{"compound": "WMo3Te8", "space_group": "Imm2", "system": "+3% biaxial strain in the (010) plane", "method": "GW (G₀W₀@r2SCAN)", "theoretical minimum direct energy gap [eV]": 1.092}
{"compound": "anatase TiO2", "space_group": "I41/amd", "system": "shear strain of +3% between the [001] and [100] directions", "method": "HSE06 hybrid DFT", "theoretical minimum direct energy gap [eV]": 3.967, "measured": "unstrained TiO2 (anatase, I41/amd): smallest direct gap = 3.5 eV"}
{"compound": "SrGa4O7", "space_group": "C2/c", "system": "+0.8% uniaxial strain along [001]", "method": "DFT-LDA", "theoretical minimum direct energy gap [eV]": 2.507}
{"compound": "monoclinic TaLaBa2O6", "space_group": "C2/m", "system": "(001) in-plane biaxial strain of -3%, no out-of-plane cell relaxation", "method": "vdW-DF2", "theoretical minimum direct energy gap [eV]": 3.702}
{"compound": "monoclinic Zn2HgCdMg2Te6", "space_group": "P2", "system": "+1.2% equibiaxial strain in (001)", "method": "HSE06 hybrid DFT", "theoretical minimum direct energy gap [eV]": 1.272, "elastic strain energy [meV atom⁻¹]": 2.147, "avg. in-plane stress (+ = tension) [GPa]": 0.970}
{"compound": "MgAgAs-type PtTiGe", "system": "+0.8% equibiaxial strain in (001)", "method": "RS-DDH", "theoretical minimum direct energy gap [eV]": 2.135}
{"compound": "tetragonal ordered Hf0.5Zr0.5O2", "space_group": "I-4m2", "system": "at 2.5 gigapascals", "method": "DD-r2SCANH", "theoretical minimum direct energy gap [eV]": 6.982}
{"compound": "orthorhombic ordered CdS0.5Se0.5", "space_group": "Pmn21", "method": "HSE06 hybrid DFT", "theoretical minimum direct energy gap [eV]": 1.725}
{"compound": "tetragonal ordered K2S0.5Se0.5", "space_group": "P4/mmm", "method": "HSE06 hybrid DFT", "theoretical minimum direct energy gap [eV]": 3.131}
{"compound": "rocksalt CdS", "system": "+0.5% [111] uniaxial strain", "method": "PBE0", "theoretical minimum direct energy gap [eV]": 3.177, "measured": "unstrained CdS (P63mc): band gap = 2.5 eV"}
{"compound": "trigonal HgPtS2", "space_group": "P3m1", "method": "HSE06 hybrid DFT", "remark": "doubtful: it relaxed to a cell whose proportions differ from the given one's by over 8%", "theoretical minimum direct energy gap [eV]": 1.357, "reciprocal of the direction-averaged inverse hole effective mass [m_0]": 0.470}
{"compound": "monoclinic Ga2Ag2GeO6", "space_group": "C2/m", "method": "HISS", "theoretical minimum direct energy gap [eV]": 3.409}
{"compound": "monoclinic V2ZnO6", "space_group": "C2", "system": "shear strain of +5.4% between the [010] and [001] directions", "method": "r2SCAN meta-GGA", "theoretical minimum direct energy gap [eV]": 2.999, "measured": "unstrained V2ZnO6 (C2/m): smallest direct gap = 2.6 eV (powder, diffuse reflectance)"}
{"compound": "rhombohedral Al2ScCNO", "space_group": "R-3m", "method": "M11", "remark": "doubtful: the k-mesh, or the interpolation on it, may be too coarse", "theoretical minimum direct energy gap [eV]": 9.007}
{"compound": "rhombohedral InKCl3", "space_group": "R3", "system": "-0.5% equibiaxial strain in (0001)", "method": "HSE06 hybrid DFT", "theoretical minimum direct energy gap [eV]": 3.372}
{"compound": "SrZn2O3", "space_group": "Immm", "method": "RS-DDH", "theoretical minimum direct energy gap [eV]": 4.115}